Task: estimate the r²SCAN+rVV10 result for YInI4 (C2/m, monoclinic).
Answer: average distance from the In site to its 6 nearest neighbors 3.407 Å

Task: estimate the r2SCAN result for Lu2S2Te (Immm, orthorhombic) (remark: doubtful).
Answer: electron effective mass m* 0.35 m_0

Task: estimate the PET-MAD-S 1.6 (machine-learned potential) result for AgInTe2 (I-42d, tetragonal) (+2.25% uniaxial strain along [110], other dimensions held) (remark: without LO-TO splitting).
Answer: ω_max(Γ) 156 cm-1
Experimentally, unstrained AgInTe2 (I-42d) has a highest zone-centre phonon of 168 cm⁻¹ (far-infrared reflectivity).

Task: estimate the HSE06 result for CuPd2Al4 (Cmmm, orthorhombic).
Answer: calculated VBM–CBM gap 0.00 eV